First-principles data

Calculations on monoclinic In₂GaAs₂Sb in Cm, monoclinic with HISS yield a calculated Eg (direct) of 0.447 eV.

Calculations on 3R-MoS₂ (+2.4% shear strain between [1-100] and [0001]) with rVV10 (remark: without LO-TO splitting) yield a highest phonon wavenumber at q = 0 (without LO–TO splitting) of 441 cm⁻¹. As measured, unstrained MoS2 (P63/mmc) has a highest zone-centre phonon of 470 cm⁻¹ (300 K, infrared reflectivity).